HgCd4MgS6 in #8, neutral vacant S site (site 6 of 6), 36-atom cell, from the pure elements by DFT-r2SCAN → E_f 3.0 eV
Al2MoW in #99, (110)-oriented surface, 6.8 Å film by DFT-r2SCAN → calculated E_gap 0.0 eV
PtFeCa2Sr2O8 in #38 by DFT-HSE06 → largest single-site spin moment (m_max) 3.566 μ_B
Al2GaN3 in #157, P substitutional on N (next to 2 Al and 2 Ga), 1 in 18 by DFT-HSE06 → calculated largest eigenvalue gap in the neighborhood of the Fermi level 3.737 eV, calculated energy separation between the highest filled and lowest empty states 3.737 eV; vs expt.: Al2GaN3 (alloy, P63mc): band gap = 4.87 eV (film, optical transmittance and reflectance)
TaNb7 in I4/mmm by MACE-MPA-0 (machine-learned potential) → enthalpy of formation 0.0 eV/atom
LaYGeSe in R3m, neutral Se vacancy, 28-atom cell, from the pure elements by DFT-r2SCAN → E_f 5.0 eV
ZrV2O7 in Pa-3, Br substituting for O (next to 1 V), 1 in 28 by DFT-r2SCAN → total spin moment per cell 1 μ_B, largest single-site spin moment (m_max) 0.636 μ_B
Lu2S2Te in #71 by DFT (LDA) → hole conductivity effective mass (directional harmonic mean) 0.299 m_0
VFr2Br6 in #225, In substitutional on vanadium, 1 in 4 by DFT-r2SCAN (remark: doubtful: the cells may be in different spin or electronic states, so their differences needn't come from the stated change) → ΔE_sub 0.5 eV
CoZr5Sb3 in #193 by DFT-PBEsol → DOS within ~0.4 eV of EF 0.711 states/eV per atom
Pd5Se in C2/m, (100) surface, 15.4 Å film by DFT-r2SCAN → work function φ 5.1 eV
CoYGe in #129, neutral vacant Ge site, 24-atom cell, from the pure elements by SevenNet-l3i5 (machine-learned potential) → E_f 3.2 eV
Al3GaTeSeS2 in Pm by DFT-PBEsol → hole conductivity effective mass (directional harmonic mean) 0.896 m_0, G_VRH 13.78 GPa, E_Hill 36.64 GPa, maximum phonon frequency at Γ (simulation cell) 443.5 cm-1, νH 0.329, longitudinal wave speed cL in a polycrystal 3.992 km/s
Pd2Si in #225, (111)-oriented surface, 13.1 Å film by DFT (LDA) → work function φ 4.8 eV; vs expt.: Pd2Si (P-62m): work function = 5.1 eV (approximate mid-value of reported values)
CuRu3Y2 in #166, neutral Y antisite on the Cu site, 24-atom cell, from the pure elements by PET-OMat-S (machine-learned potential) → E_f 1.8 eV
W3MnB8 in #6 by DFT-r2SCAN → mean bond length at the Mn site for 10-fold coordination 2.322 angstrom, mean bond length at the W site for 10-fold coordination 2.337 angstrom